{"compound": "TbTc2Si2", "space_group": "I4/mmm", "system": "(001) surface", "method": "DFT-r2SCAN", "work function Φ [eV]": 2.70}
{"compound": "PrPdCu4", "space_group": "F-43m", "method": "BEEF-vdW", "density [g/cm^3]": 8.64, "Fermi-level density of states [per eV per atom]": 0.70}
{"compound": "NaHoCl4 (sodium holmium chloride)", "space_group": "P-1", "system": "(11-1)-oriented surface", "method": "the study of adsorption in HSE06 (starting from r²SCAN+rVV10's structures)", "CO adsorption energy (HSE06) [eV]": -0.33}
{"compound": "BaSe (barium selenide)", "space_group": "Pm-3m", "method": "r²SCAN+rVV10", "theoretical band gap [eV]": 1.60, "expt.": "BaSe (Fm-3m): band gap = 3.58 eV"}
{"compound": "GaP–InP mixed crystal with 10% InP and Be impurities at a density of 10^18.35 cm⁻³ (growth conditions: 1000 °C, anion share 0.45)", "method": "VASP (PBEsol with hybrid band edges)", "remark": "in holes, at the solubility limit", "log10 of the maximum achievable doping in cm⁻³": 19.33}
{"compound": "Mg2ZnO3 (magnesium zinc oxide)", "space_group": "P-3m1", "system": "(01-12)-oriented surface", "method": "DFT-r2SCAN", "surface energy per unit area [J/m²]": 1.00}
{"compound": "BaAu", "space_group": "Cmcm", "system": "(111) surface", "method": "DFT-PBE", "surface energy per unit area [J/m²]": 0.39}
{"compound": "Th5O6Se4", "space_group": "I4/mmm", "method": "DFT-r2SCAN", "theoretical band gap [eV]": 1.39}
{"compound": "GdPt2B2C", "space_group": "I4/mmm", "method": "DFT-r2SCAN", "highest magnetic moment on any atom [μB]": 6.98, "magnetisation μ_0M [T]": 0.00, "modulus of the electron spin polarization P(E_F) [%]": 0.0, "energy of the lowest non-ferromagnetic order relative to the ferromagnetic state [meV per magnetic atom]": -3}
{"compound": "Er-Pt compound Er5Pt3", "space_group": "P6_3/mcm", "method": "DFT-r2SCAN", "remark": "4f moments left out", "magnetic moment [μ_B/atom]": 0.00}
{"compound": "KNaZn2P2 (potassium sodium zinc phosphide)", "space_group": "P-3m1", "method": "the study of doping limits (r²SCAN+rVV10, against HSE06's band edges)", "Fermi-level limit for hole doping, measured upward from the top of the valence band [eV]": -0.76, "n-type doping limit below the conduction band minimum [eV]": -0.13}
{"compound": "Cd2P2O7 (cadmium pyrophosphate)", "space_group": "C2/m", "method": "r²SCAN+D4", "magnetic moment [μ_B/atom]": 0.00}
{"compound": "PrCoGe (praseodymium cobalt germanide)", "space_group": "P4/nmm", "method": "DFT-r2SCAN", "cell volume per atom [A^3/atom]": 20.4, "expt.": "volume = 19.67 Å³/atom (diffraction)"}
{"compound": "Mg-Rh-Tl-Sn compound Mg3Rh8Tl4Sn3", "space_group": "R-3m", "method": "DFT-r2SCAN", "cell volume per atom [A^3/atom]": 17.9}
{"compound": "3-fold V_O beside the dopant in Y-doped HfO2 (4 nm) on SiO2 (3.5 nm)", "method": "VASP (PBEsol, Makov-Payne)", "binding energy E_bind [eV]": 0.765, "MW [V]": 3.71, "log₁₀(retention time/s)": 7.63, "log₁₀ of the erasing time in s": -1.47}
{"compound": "Gd2SnI2 (gadolinium tin iodide)", "space_group": "P-3m1", "method": "r²SCAN+rVV10", "magnetic moment [μ_B/atom]": 0.00}
{"compound": "BiCl3 (bismuth chloride)", "space_group": "Cmc2_1", "method": "HSE06+D3", "formation energy from the elements [eV atom⁻¹]": -1.12, "expt.": "BiCl3 (phase not stated): formation enthalpy = -379.1 kJ/mol (298 K)"}
{"compound": "ZrAsSe", "space_group": "P4/nmm", "system": "(001)-oriented surface", "method": "r²SCAN+rVV10", "surface energy per unit area [J/m²]": 0.51}
{"compound": "In2AlTeI3", "space_group": "P21", "method": "G0W0 from r²SCAN", "theoretical G₀W₀ gap [eV]": 2.34}
{"compound": "plattnerite (lead dioxide)", "system": "(100)-oriented surface", "method": "r²SCAN+rVV10", "surface energy per unit area [J/m²]": 1.16}
{"compound": "TiNF (titanium nitride fluoride)", "space_group": "I4_1md", "method": "DFT-HSE06", "theoretical band gap [eV]": 3.04}
{"compound": "TlSr2TaO6 (thallium strontium tantalum oxide)", "space_group": "R3", "method": "DFT-PBE", "cell volume per atom [A^3/atom]": 14.5}
{"compound": "LaLuGe (lanthanum lutetium germanide)", "space_group": "P4/nmm", "system": "(001)-oriented surface", "method": "r²SCAN+rVV10", "work function Φ [eV]": 2.62}
{"compound": "LiAlH4", "space_group": "I41/a", "method": "PET-MAD corrected by rev-vdW-DF2, by classical dynamics", "activation energy for H diffusion with 2% H vacancies from MD with a DFT-corrected potential [eV]": 0.23, "log₁₀ D*(H) (value or upper bound, 600 K, 2% H vacancies, MD with a DFT-corrected MLIP) [cm²/s]": -6.04, "base-10 logarithm of the partial ionic conductivity of hydrogen at 600 K with 2% of H sites unoccupied (value or upper bound) [log₁₀ of S/cm]": -0.80}
{"compound": "Tl3AsSe4", "space_group": "I-43m", "method": "DFT-r2SCAN", "magnetic moment [μ_B/atom]": 0.00}
{"compound": "NaAlF4 (sodium tetrafluoroaluminate)", "space_group": "Cmcm", "method": "DFT-r2SCAN", "cell volume per atom [A^3/atom]": 11.7, "expt.": "volume = 11.86 Å³/atom (293 K, diffraction)"}
{"compound": "DyRe2SiC", "space_group": "Cmcm", "method": "DFT-r2SCAN", "density [g/cm^3]": 12.37, "energy above the lowest-energy combination of other phases [meV per atom]": -29, "Fermi-level density of states [per eV per atom]": 0.43}
{"compound": "Li4Be2CO2", "space_group": "R-3m", "method": "DFT-r2SCAN", "magnetic moment [μ_B/atom]": 0.00}
{"compound": "Ba2CuO2I", "space_group": "Pmmn", "method": "r²SCAN+rVV10", "formation energy from the elements [eV atom⁻¹]": -2.14}
{"compound": "Al with 0.24% Mg, 60 nm grains and Σ5(310) boundaries", "method": "Our DFT code (PBE) with saddles", "GB self-diffusion activation energy (solute-covered boundary) [eV]": 0.978, "intragranular solute concentration [at%]": 0.086, "segregation energy ΔE_seg [eV]": -0.465, "common logarithm of the failure time t_f in hours": 0.87}
{"compound": "DyMgSi", "space_group": "Pnma", "system": "(210) surface", "method": "DFT-r2SCAN", "surface energy per unit area [J/m²]": 1.02}
{"compound": "Ca2PrMg4Ge4 (calcium praseodymium magnesium germanide)", "space_group": "Immm", "system": "(011)-oriented surface", "method": "DFT-r2SCAN", "surface energy per unit area [J/m²]": 0.67}